Simulation summary

ZnNi3O7 (R-3), +1% biaxial strain in the (0001) plane by OFR2 → computed minimum direct energy gap 1.030 eV
Bi2Si2O7 (C2/m) by r²SCAN → computed minimum direct energy gap 2.787 eV
cubic strontium chloride by DD-RSH-CAM → computed minimum direct energy gap 8.617 eV; vs observed: band gap 7.5 eV (Cl K and L2)
AgCuB2Se4 (I-4) by GGA-PBEsol → computed minimum direct energy gap 1.630 eV
AlSH (P1) by DFT-LDA → computed minimum direct energy gap 2.640 eV
CaHfPb2O6 (F-43m) by revM11 → computed minimum direct energy gap 9.912 eV, median optical transition energy 14.36 eV
Sn3SiS4Se4 (P2/m), +0.75% biaxial strain in the (100) plane by HSE06+D3 → computed minimum direct energy gap 1.806 eV, elastic strain energy 1.283 meV atom⁻¹, mean in-plane stress (negative in compression) 1.155 GPa
potassium cyanide (R3m) by HSE → computed minimum direct energy gap 7.250 eV, hole conductivity effective mass (directional harmonic mean) 3.756 m₀
As3SbSTe5 (R3m) by HSE06+D3(BJ) → computed minimum direct energy gap 0.271 eV
Sn3HfO8 (P2) by HSE06@PBE → computed minimum direct energy gap 4.143 eV
Cd2Mg2RbKCs2Sb4 (Fmm2), +2.4% uniaxial strain along [100], other dimensions held by HSE → computed minimum direct energy gap 0.788 eV, hole conductivity effective mass (directional harmonic mean) 0.395 m₀, elastic strain energy 2.972 meV atom⁻¹, stress along the uniaxial loading direction (positive for tension) 1.084 GPa
C32H16B2Co2O8 (P-1), +3.6% uniaxial strain along [100], other dimensions held by DSH → computed minimum direct energy gap 4.396 eV
Sc3B2N5 (I-4m2) by HSE → computed minimum direct energy gap 1.872 eV
Zn4TeSSe2 (Cm), +1.2% uniaxial strain along [010] by HSE06@PBE → computed minimum direct energy gap 1.822 eV
ZnHgCd4Te6 (P3m1) by HSE (remark: doubtful: differences from other cells or methods may come from unequal k-meshes, smearings or other settings) → computed minimum direct energy gap 1.221 eV
C14H24Pb2 (C2/m) by HSE06+D3 → computed minimum direct energy gap 5.522 eV